DFT results

Within r2SCAN+rVV10, Ca7Ge2S6 (R-3m) is found to have a volume of 23.0 Å^3/atom. KInS2 (I4/mcm) was studied in HSE06+D3, where its volume equals 23.8 Å^3/atom. In the lab, KInS2 (C2/c) shows a volume of 27.91 Å³/atom (diffraction). Within r2SCAN+rVV10, InN (P42/mnm) is found to have a volume of 16.2 Å^3/atom. In the lab, InN (P63mc) shows a volume of 15.39 Å³/atom (diffraction). Bi11Te10Se4Cl6 (R-3m) was studied in r2SCAN+rVV10, where its volume equals 32.6 Å^3/atom. NdAc7O8Te4 (P21/m) was studied in r2SCAN, where its volume equals 24.3 Å^3/atom. Li5TlO4 (P42/nmc) was studied in r2SCAN, where its volume equals 10.2 Å^3/atom. When Li5TlO4 (P42/nmc) is measured, the volume is 10.34 Å³/atom (diffraction). Li3AlVS4 (P21/m) was studied in r2SCAN+rVV10, where its volume equals 17.1 Å^3/atom. Lu4Al2C5 (P2/m) was studied in r2SCAN, where its volume equals 14.3 Å^3/atom. Within r2SCAN+rVV10, Cs2NaTaSe4 (Fddd) is found to have a volume of 37.4 Å^3/atom. Ca2Pb3V3O12F (P63/m) (spin-unpolarized) was studied in r2SCAN, where its volume equals 14.6 Å^3/atom. Within r2SCAN+U, TlNi15CrSi7O32 (R3m) is found to have a volume of 9.7 Å^3/atom. NaBeN (P63/mmc) was studied in r2SCAN, where its volume equals 9.9 Å^3/atom. Within r2SCAN, Sr8CrNb15O48 (P1) is found to have a volume of 13.2 Å^3/atom. AgAlP2S6 (P-31c) was studied in r2SCAN+rVV10, where its volume equals 20.3 Å^3/atom. BaSrZr2O6 (Pmn21) was studied in r2SCAN, where its volume equals 14.4 Å^3/atom. B2 ScPt (Pm-3m) was studied in PBEsol, where its volume equals 17.3 Å^3/atom. In experiments on it, the volume is 17.45 Å³/atom (diffraction). NiCo2Te6 (C2/m) was studied in r2SCAN, where its volume equals 22.4 Å^3/atom. ZnAlAsS (Pmn21) was studied in r2SCAN, where its volume equals 21.2 Å^3/atom. AgGaTeSe (I212121) was studied in r2SCAN+rVV10, where its volume equals 27.3 Å^3/atom. Rb2BiInS4 (P2/c) was studied in r2SCAN+rVV10, where its volume equals 26.8 Å^3/atom. LiAl2AsS2 (I-4m2) was studied in r2SCAN+rVV10, where its volume equals 20.6 Å^3/atom. Ba3PdV4(PO4)8 (P1) was studied in r2SCAN+U, where its volume equals 13.8 Å^3/atom. SrNbF6 (R-3m) was studied in r2SCAN, where its volume equals 21.2 Å^3/atom. Within rev-vdW-DF2, Ga8SbBr8Cl7 (P1) is found to have a volume of 29.7 Å^3/atom. Within r2SCAN+rVV10, Mg3Zr2Bi3 (P63/mcm) is found to have a volume of 25.2 Å^3/atom. Within r2SCAN, NiRh2 (Immm) is found to have a volume of 12.8 Å^3/atom. ScHf3N4 (P63/mmc) was studied in r2SCAN, where its volume equals 11.5 Å^3/atom. Sr3Zn2As2S2 (C2/c) was studied in r2SCAN+rVV10, where its volume equals 24.8 Å^3/atom. Within r2SCAN, CuV2O6 (Pbcn) is found to have a volume of 9.9 Å^3/atom. Th3Tl5 (Cmcm) was studied in r2SCAN+rVV10, where its volume equals 28.0 Å^3/atom. Within r2SCAN, Co2B (P6222) is found to have a volume of 8.6 Å^3/atom. Experiment gives Co2B (I4/mcm) a volume of 8.85 Å³/atom (diffraction). Within r2SCAN, La4V3O12(PO4) (P1) is found to have a volume of 13.7 Å^3/atom.